With DFT (PBE), we obtain for ZrPtSi in Pnma, no. 62 a lattice parameter a of 6.648 angstrom, a b of 3.926 angstrom, a length of lattice vector c of 7.610 angstrom, a calculated density of 10.51 g/cm³ and an average distance from each atom to its closest neighbor of 2.589 angstrom. Experiment gives ZrPtSi (Pnma) a = 6.597, b = 3.902, c = 7.54 Å (powder XRD, on the paper's own axes).

With DFT (PBE), we obtain for VWO5 in I4mm, no. 107 a near-Fermi-level density of states (DOS, window half-width ≈ 0.2 eV) of 0.332 states/eV per atom.

Calculations on Cd2B2O5 in P-1, no. 2 with DFT (PBEsol) (remark: doubtful) yield a reciprocal of the direction-averaged inverse hole effective mass of 3.508 m_e.

Calculations on SrCo2O3 in Cmmm with DFT (PBE) yield a magnetic moment per atom of 0.56 μB/atom.

Calculations on a two-dimensional crystal of WMoSeS2Te (uniaxial strain of -0.8% parallel to the shortest primitive vector) with rSCAN (remark: doubtful) yield an electron affinity of 4.60 eV.

With RPBE, we obtain for cubic ZrO2 in Fm-3m (remark: doubtful: it includes the strain energy of another functional's geometry) a formation enthalpy of -3.13 eV per atom. Experimentally, ZrO2 (α, P21/c) has a formation enthalpy of -1097.5 kJ/mol, or -3.7915 eV/atom (298 K).

Calculations on Ga3As2Sb in P3m1, no. 156 with SevenNet-0 (machine-learned potential) yield an arithmetic mean of the Voigt and Reuss shear moduli of 18.70 GPa, an aggregate Young's modulus Y (VRH) of 49.50 GPa, a C11 of 75.85 GPa, a C12 of 34.11 GPa, a C13 of 30.78 GPa and a C33 of 78.53 GPa.

With DFT-LDA, we obtain for orthorhombic Cu2GeSe3 in Imm2 (+0.5% biaxial strain in the (001) plane) a cell volume per atom of 21.1 Å3/atom. When unstrained Cu2GeSe3 (Cc) is measured, the volume is 21.48 Å³/atom (293 K, diffraction).

Calculations on Ru2GeSi in P21, no. 4 (-0.75% [010] uniaxial strain) with PET-OMAD-S (machine-learned potential) yield a cell volume per atom of 13.4 Å3/atom.

Calculations on W3MoSe8 in P63/mmc, no. 194 with optB88-vdW (remark: doubtful: it includes the strain energy of another functional's geometry) yield a formation enthalpy of -0.50 eV per atom.

With DFT (PBEsol), we obtain for GeTe in P63/mmc a cell volume per atom of 26.0 Å3/atom. In the lab, GeTe (Fm-3m) shows a volume of 26.81 Å³/atom (diffraction).

Calculations on a two-dimensional crystal of SnGeSe2 (+3.2% in-plane uniaxial strain perpendicular to the shortest lattice vector) with HSE06 hybrid DFT (remark: doubtful: the k-points may have missed a band edge, or a crossing of bands) yield a valence band maximum below the vacuum level of 4.41 eV.

Calculations on MgCd2Zn2S5 in R3m, no. 160 (at 6 GPa) with DFT (PBE) (remark: without LO-TO splitting) yield a highest optical phonon frequency at Γ of 416 cm^-1.

Calculations on Cd2Zn3S3Se2 in R3m, no. 160 (+0.8% biaxial strain parallel to (0001)) with DFT-LDA yield a lattice strain Δd/d0 of the (0001) planes of -0.596 %.

With DFT (PBEsol), we obtain for WS3 in P6/mmm, no. 191 a formation enthalpy of -0.08 eV per atom.

Calculations on M'-type YTaO4 (ε_biax = +2% in the (010) plane, all other strains zero) with DFT (PBE) (remark: doubtful: the result may have an error that comes from the set-up or the analysis) yield a CBM effective mass of 2.02 m_e.

Calculations on HfGe3O8 in Cmmm, no. 65 with DFT (PBEsol) (remark: doubtful: it includes the strain energy of another functional's geometry) yield a formation enthalpy of -2.09 eV per atom.

With HSE06 hybrid DFT, we obtain for Sc2InAlN4 in Pmmm, no. 47 (at 10 GPa) a calculated direct gap Eg,dir of 1.962 eV.

With r2SCAN meta-GGA, we obtain for damiaoite (PtIn2) a C44 of 33.16 GPa.

Calculations on PtNiSi2 in Pmn21, no. 31 (at 9 GPa) with DFT (PBEsol) yield a near-Fermi-level density of states (DOS, window half-width ≈ 0.2 eV) of 0.261 states/eV per atom.

With DFT (PBEsol), we obtain for Ba2CaReS6 in I4/m (-3% uniaxial strain along [001]) a cell volume per atom of 23.7 Å3/atom.

Calculations on TiIrPd2Si4 in Pm, no. 6 (+2% biaxial strain parallel to (001)) with DFT (PBEsol) yield a first-shell Ti bond distance (max.) of 2.541 angstrom and a lattice strain Δd/d0 of the (001) planes of -2.251 %.

Calculations on CaH12O6Br2 in P321, no. 150 (+1% strain along [0001], no Poisson relaxation) with DFT (PBEsol) yield an elastic strain energy of -0.051 meV atom⁻¹ and an axial stress under uniaxial loading (tensile positive) of 0.322 GPa.

With optB88-vdW, we obtain for Zr2S3Te in P3m1, no. 156 a cell volume per atom of 25.1 Å3/atom.